Computed values

Q: What does PET-OMat-S (machine-learned potential) give for cubic K2WO4 [Fd-3m] (remark: without LO-TO splitting)?
A: The top zone-centre optical mode is 869 cm-1.
Experiment gives K2WO4 (C2/m) a highest zone-centre phonon of 927 cm⁻¹ (powder, Raman spectroscopy).

Q: What does PBE give for monoclinic ordered Hf0.5Ti0.5GeSi [C2] (+1.6% uniaxial strain along [001], other dimensions held)?
A: The calculated band gap E_g is 0.0 eV.

Task: estimate the PBEsol result for hexagonal NbP [P-6m2].
Answer: volume per atom 16 Å³/atom

Q: What does PBE give for tetragonal ordered Nb0.5Ta0.5 [P4/mmm]?
A: The cell length a is 2.760 Å, the c is 4.855 Å, the mass density is 12.29 g/cm³ and the average nearest-neighbor distance ⟨d_NN⟩ is 2.760 Å.

Task: estimate the PET-OMAD-S (machine-learned potential) result for rhombohedral ordered Zr0.2Ti0.8N [R-3m].
Answer: volume per atom 10 Å³/atom

Task: estimate the PBEsol result for tetragonal PrCuAl3 [I4mm] (+0.75% shear strain between [110] and [001]).
Answer: magnetic moment per atom 0.4 μB/atom

Q: What does HSE06@PBE give for orthorhombic Pb4Sn2Ta2O13 [Imm2]?
A: The calculated minimum direct band gap is 3.097 eV.

Q: What does PBEsol give for tetragonal ordered Sn0.5Ge0.25Si0.25O2 [I-4] (-0.75% biaxial strain in the (100) plane) (remark: doubtful)?
A: The hole effective mass (harmonic mean over directions) is 8.890 m₀.

Q: What does optB88-vdW give for orthorhombic CrO3 [Ama2] (+1% uniaxial strain along [100]) (remark: doubtful)?
A: The hole effective mass (harmonic mean over directions) is 2.189 m₀.

Q: What does PBEsol give for YAlO3 [R-3c] (started as R3c)?
A: The formation energy per atom is -3.4 eV/atom.
As measured, YAlO3 (perovskite, Pnma) has a formation enthalpy of -1813.4 kJ/mol (298 K).

Q: What does PBEsol give for Ni3Si5As [P3m1]?
A: The calculated band gap E_g is 0.0 eV.

Task: estimate the PBEsol result for MoAg [P4/mmm] (-1.2% biaxial strain in the (001) plane).
Answer: out-of-plane strain ε_⊥ for the (001) orientation 1.208 %

Task: estimate the LDA result for Mg2AgCd [Fm-3m] (at 8 GPa).
Answer: density of states N(E) averaged over approximately E_F ± 0.2 eV 0.242 states/eV per atom and average v_F 13.35 10⁵ m/s

Task: estimate the LDA result for trigonal Zr2InS3 [P-3m1].
Answer: density of states N(E) averaged over approximately E_F ± 0.2 eV 0.458 states/eV per atom

Task: estimate the PBEsol result for stishovite (SiO2).
Answer: lowest zone-center optical phonon frequency (negative if imaginary) 216.7 cm-1 and one-third of the trace of the high-frequency dielectric tensor 3.466
When SiO2 (amorphous) is measured, the electronic permittivity is 2.25.

Task: estimate the PBE+D3(BJ) result for 3R-WS2 [R3m] (+0.8% uniaxial strain along [11-20]).
Answer: mean transverse normal strain -0.166 %

Task: estimate the PBE result for trigonal CrTiZrN3 [P3m1].
Answer: formation energy per atom -1.3 eV/atom

Q: What does CHGNet 0.3.0 (machine-learned potential) give for rhombohedral ordered Mg0.5Zn0.5O [R-3m] (+2.4% biaxial strain in the (0001) plane)?
A: The total energy per atom referenced to zero strain is 9.489 meV/atom and the direction-averaged in-plane stress σ_ip (positive for tension) is 6.136 GPa.

Task: estimate the PBE result for trigonal K2CoNiO4 [P-3m1].
Answer: volume per atom 12 Å³/atom

Q: What does PBE+D3(BJ) give for trigonal TiS2 [P-3m1] (+1.5% biaxial strain in the (0001) plane)?
A: The out-of-plane strain ε_⊥ for the (0001) orientation is -0.566 %.

Task: estimate the PBEsol result for tetragonal ordered InP0.5Sb0.5 [P-4m2].
Answer: formation energy per atom 0.1 eV/atom

Q: What does r2SCAN give for BaK3 [Fm-3m]?
A: The density of states N(E) averaged over approximately E_F ± 0.2 eV is 1.108 states/eV per atom.

Q: What does PBEsol give for cubic Cu8O2SeS [F-43m]?
A: The cell length a is 9.218 Å, the mass density is 5.523 g/cm³, the average nearest-neighbor distance ⟨d_NN⟩ is 1.889 Å, the shortest bond length from O to its first coordination sphere is 1.809 Å and the longest O–neighbour distance in the first coordination sphere is 1.862 Å.

Q: What does LDA give for triclinic GaSiGe2 [P-1]?
A: The volume per atom is 17 Å³/atom.